First-principles data

compound  space group  case  method  remark  result  experiment
YMn2SiP  I4mm  -  HSE06 hybrid DFT  doubtful  formation energy -0.67 eV/atom  -
PdHf8  No. 139  -  r2SCAN meta-GGA  -  volume 21.3 Å³/atom  -
Ta4CP  No. 12  -  GAM  -  density of states within about 0.2 eV of the Fermi level 0.406 states/eV per atom  -
KNaTl2I4  P2/m  +3% uniaxial strain along [100]  r2SCAN meta-GGA  -  longest distance from Na to its first shell of neighbours 3.378 Å; mean transverse strain -1.031 %  -
Co4Mn3Si  No. 139  -  PET-OMat-S (machine-learned potential)  without LO-TO splitting  highest zone-center phonon frequency 338 cm-1  -
NiNa2O2  No. 164  -  DFT (PBEsol)  -  volume 13.6 Å³/atom  NiNa2O2 (Cmc21): volume = 11.84 Å³/atom (diffraction)
AgRb3I4  No. 65  -  TASK  -  calculated smallest direct gap 4.519 eV  -
Mg4Te7O  No. 146  -  DFT-LDA  doubtful: the cell and its end members may not have kept one structure  energy of mixing from MgO2 and MgTe2 in the Pa-3 structure 38.56 meV/atom  -